[HSE] V₃Cr (Immm): mean density of states in a window of roughly ±0.2 eV centred on EF = 0.826 states/eV per atom, average vF = 4.130 10⁵ m/s
[GGA-PBEsol] SrZnAgSn₂ (I4̄m2): minimum optical phonon frequency ω_min at the Γ point (imaginary modes negative) = -30.01 cm-1
[r2SCAN+rVV10] Ca₃Al₄Ga₂ (P6̄2m): atomic volume = 21.5 A^3/atom
[rVV10] InGaS2 (R3m), -1% uniaxial strain along [0001]: minimum optical phonon frequency ω_min at the Γ point (imaginary modes negative) = 24.63 cm-1
[GGA-PBEsol] Y2PtAl (Amm2): atomic volume = 22.6 A^3/atom
[MACE-MPA-0 (machine-learned potential)] SrPd₂GeP (I4mm): minimum optical phonon frequency ω_min at the Γ point (imaginary modes negative) = 52.74 cm-1
[PET-OMat-S+D3(BJ) (machine-learned potential)] BiTeS2 (C2): minimum optical phonon frequency ω_min at the Γ point (imaginary modes negative) = 31.37 cm-1
[GGA-PBEsol] TaMoW6 (Cmmm): enthalpy of formation = -0.05 eV per atom
[DFT-LDA] MgAgCl₃ (P3̄1m): calculated Eg (direct) = 3.180 eV
[GGA-PBEsol] W3Pt (P2/m): atomic volume = 15.6 A^3/atom
[DFT-LDA] BaSr₂Ca₂O₅ (C2/m): calculated band gap = 2.86 eV
[PET-OMat-S (machine-learned potential)] PbCdSnS₃ (P3m1): atomic volume = 24.2 A^3/atom
[GGA-PBEsol] YB₆ (Pm3̄m) (remark: without LO-TO splitting): top zone-centre optical mode = 1364 cm-1
[DFT-LDA] KNaTeBr₆ (P312) (remark: doubtful: it includes the strain energy of another functional's geometry): enthalpy of formation = -1.19 eV per atom
[PET-MAD-S 1.6 (machine-learned potential)] Pt₄Si₃Ge (Pm), -3% uniaxial strain along [001]: atomic volume = 15.4 A^3/atom
[HSE06+D3] Bi₂OS₂ (P4/nmm), +6.75% shear strain between [001] and [100]: calculated Eg (direct) = 1.108 eV, strain energy Es = 3.933 meV/atom, shear stress τ = 0.918 GPa; vs observed: unstrained Bi2OS2 (tetragonal layered, CeOBiS2 type, P4/nmm): band gap = 0.99 eV (powder, diffuse reflectance)